First-principles data

When ordered Cd0.5Zn0.5Se [Cm, No. 8] is calculated with PBE0@PBE, the theoretical direct band gap is 2.403 eV. Experimentally, Cd0.5Zn0.5Se (alloy, F-43m) has a band gap of 2.1 eV (experimental value quoted from Adachi's 2009 compilation).